According to HSE06+D3(BJ), 1T-niobium diselenide (-0.75% uniaxial strain along [1-100]) has an average volume per atom of 19.8 Å³ per atom. In experiments on unstrained NbSe2 (P-6m2), the volume is 21.56 Å³/atom (diffraction). According to rSCAN, cubic CrAl (Pm-3m, cubic) (remark: not the ground state) has an average volume per atom of 13.9 Å³ per atom. According to PBEsol, hexagonal Ag3Zn (P63/mmc, hexagonal) has an average volume per atom of 16.0 Å³ per atom. At the PBEsol level, rhombohedral Mo2Co3Cu (R-3m, rhombohedral) shows an average volume per atom of 11.8 Å³ per atom. At the PBEsol level, CaIn2O4 (Fd-3m) shows an average volume per atom of 14.2 Å³ per atom. According to SCAN, rhombohedral SrNiCuGa (R3m, rhombohedral) has an average volume per atom of 19.7 Å³ per atom. At the PBEsol level, monoclinic Cu2NiSiO4 (P2/m, monoclinic) shows an average volume per atom of 9.9 Å³ per atom. At the r2SCAN level, trigonal VMn3Ge2C2 (P3m1, trigonal) shows an average volume per atom of 11.3 Å³ per atom. According to MS-B86bl, tetragonal Ca2PtNiGe2 (P-4m2, tetragonal) has an average volume per atom of 20.6 Å³ per atom. At the HSE06 level, ZrIr2Fe (P4/mmm) (remark: doubtful: the cell isn't fully relaxed) shows an average volume per atom of 15.5 Å³ per atom. According to PBEsol, cubic Ti6GaSb (Pm-3, cubic) has an average volume per atom of 16.4 Å³ per atom. According to HSE12, monoclinic HgBr3 (C2, monoclinic) (remark: doubtful: it relaxed to a cell whose proportions differ from the given one's by over 8%) has an average volume per atom of 42.2 Å³ per atom.